DFT results

## V2Cs2I3Br3 (P-6m2), superlattice, 1/1 stacking
PBEsol0 results
maximum site-projected spin moment: 2.671 Bohr magnetons

## chromium diselenide, sheet
HSE06 results
maximum site-projected spin moment: 2.900 Bohr magnetons

## Mn2S2TeSe (Pm), 1 + 1 superlattice
HSE06 results
maximum site-projected spin moment: 3.634 Bohr magnetons

## WMnSrBaO6 (R-3m), superlattice, 2/2 stacking
PBEsol results
maximum site-projected spin moment: 4.134 Bohr magnetons

## WMnSr2O6 (Fm-3m)
PBE results
maximum site-projected spin moment: 3.299 Bohr magnetons
measured: WMnSr2O6 (P21/c): ordered moment = 4.54 μB (for Mn, 2.4 K, neutron powder diffraction)

## VPO3, sheet, bilayer, parallel stacking, O above subsurface O
r²SCAN+rVV10 results
remark: doubtful
maximum site-projected spin moment: 2.308 Bohr magnetons

## Mn2SrBaO6 (P-6m2), superlattice, 1/1 stacking
WC results
maximum site-projected spin moment: 2.554 Bohr magnetons

## Sc2TaNbRu2Fe2 (Pma2), 2 + 2 superlattice
LDA results
remark: doubtful
maximum site-projected spin moment: 0.001 Bohr magnetons

## cubic Laves phase Co2Hf
PBE results
remark: doubtful
maximum site-projected spin moment: 0.845 Bohr magnetons

## MnFeS2O8 (C2/m), 1 + 1 superlattice
LAK results
maximum site-projected spin moment: 4.599 Bohr magnetons

## NiClBr, sheet
LDA (VWN)+U results
maximum site-projected spin moment: 1.666 Bohr magnetons

## SnCoCu2 (Cmcm)
PBE results
remark: doubtful
maximum site-projected spin moment: 0.358 Bohr magnetons